SnSi4Ge5 (R3m) was studied in GGA-PBEsol, where its volume equals 22.6 Å³/atom.
LiIn intermetallic (Pm-3m) was studied in PBEsol+SOC, where its volume equals 18.6 Å³/atom. Measurements on LiIn (Fd-3m) find a volume of 19.53 Å³/atom (diffraction).
Ge2STe (Pm) (+1.6% biaxial strain parallel to (100)) was studied in GGA-PBE, where its volume equals 26.8 Å³/atom.
Within GGA-PBE, aluminum hafnium carbide (Al4HfC4) (P-3m1) is found to have a volume of 11.9 Å³/atom.
In3GaSe3S (P3m1) (+1% biaxial strain in the (0001) plane) was studied in PBE+D3(BJ), where its volume equals 27.8 Å³/atom.
Within CHGNet 0.3.0 (machine-learned potential), GeO8SiZr2 (I-4) (-1% biaxial strain parallel to (001)) is found to have a volume of 10.4 Å³/atom.
Within GGA-PBE, CaMgCo2Al8 intermetallic (Cmmm) (+1% biaxial strain parallel to (001)) is found to have a volume of 18.0 Å³/atom.
rubidium titanium platinum bromide (Rb4TiPtBr12) (P-3m1) (-0.8% biaxial strain parallel to (0001)) was studied in GGA-PBEsol, where its volume equals 31.6 Å³/atom.
titanium tantalum carbide (TiTaC2) (P2/m) (uniaxially strained by -1.5% along [001]) was studied in PET-OMAD-S (machine-learned potential), where its volume equals 10.4 Å³/atom.
NaTaN2 (R-3m) was studied in r²SCAN, where its volume equals 11.9 Å³/atom.
Within GGA-PBE, titanium tin sulfide (TiSnS4) (Imma) (uniaxially strained by +1% along [010]) is found to have a volume of 22.6 Å³/atom.
Mn3Pt intermetallic (P6_3/mmc) was studied in LDA, where its volume equals 11.2 Å³/atom. As measured, Mn3Pt (Pm-3m) has a volume of 14.08 Å³/atom (diffraction).
Within rigid-ion Morse (force field), tetragonal SrTiO3 (I4/mcm) (+1.5% biaxial strain in the (001) plane) (remark: doubtful) is found to have a volume of 12.3 Å³/atom. When unstrained SrTiO3 (I4/mcm) is measured, the volume is 11.84 Å³/atom (diffraction).
Within LDA, WSnTe4 (P3m1) is found to have a volume of 26.9 Å³/atom.
Within GGA-PBE, W2MoO9 (Cmmm) is found to have a volume of 14.0 Å³/atom.
AgAlO2 (P3m1) was studied in r²SCAN, where its volume equals 12.4 Å³/atom. Experiment gives AgAlO2 (P63/mmc) a volume of 11.09 Å³/atom (diffraction).
CdGeNAs (P3m1) was studied in PET-OMat-S (machine-learned potential), where its volume equals 20.2 Å³/atom.
Within r²SCAN, ZrZn3 intermetallic (Pm-3m) is found to have a volume of 16.4 Å³/atom.
aluminum tantalum niobium oxide (Al2TaNbO8) (Imm2) was studied in GGA-PBEsol, where its volume equals 10.3 Å³/atom.
WMo intermetallic (P4/mmm) was studied in RPBE, where its volume equals 16.2 Å³/atom.
Within MACE-MPA-0+D3(BJ) (machine-learned potential), strontium scandium niobium oxide (Sr2ScNbO6) (I4/m) (uniaxially strained by +3% along [100]) is found to have a volume of 13.5 Å³/atom.
Within GGA-PBE, Pb2SeTe (R-3m) is found to have a volume of 33.0 Å³/atom.
palladium silicide (Pd2Si) (P6_3/mmc) (under 3 GPa) was studied in GGA-PBE, where its volume equals 14.2 Å³/atom. As measured, Pd2Si (P-62m) at ambient pressure has a volume of 13.94 Å³/atom (diffraction).
GaAlN2 (P3m1) was studied in r²SCAN+SOC, where its volume equals 10.9 Å³/atom.
Within r²SCAN+D3(BJ), O6Sc2SiZn (I4/m) is found to have a volume of 9.6 Å³/atom.
Na2TaNbO6 (R3) was studied in SevenNet-0 (machine-learned potential), where its volume equals 12.4 Å³/atom.
lutetium tantalum oxide (LuTaO4) (Cmmm) was studied in r²SCAN, where its volume equals 12.9 Å³/atom. In the lab, LuTaO4 (P2/c) shows a volume of 11.92 Å³/atom (diffraction).
Within GGA-PBE, NbMoCo6 intermetallic (P-6m2) (uniaxially strained by -1.2% along [11-20]) is found to have a volume of 11.7 Å³/atom.
indium aluminum arsenide (InAl5As6) (P3m1) was studied in RPBE, where its volume equals 25.1 Å³/atom.
Within LDA, Ni4GeSi3 (Amm2) (+0.75% biaxial strain in the (001) plane) is found to have a volume of 11.5 Å³/atom.
silver yttrium germanide (AgY2Ge2) (P4/mbm) was studied in GGA-PBEsol, where its volume equals 20.9 Å³/atom.
GeSnO4 (Cmmm) (-3% uniaxial strain along [010]) was studied in GGA-PBEsol, where its volume equals 10.5 Å³/atom.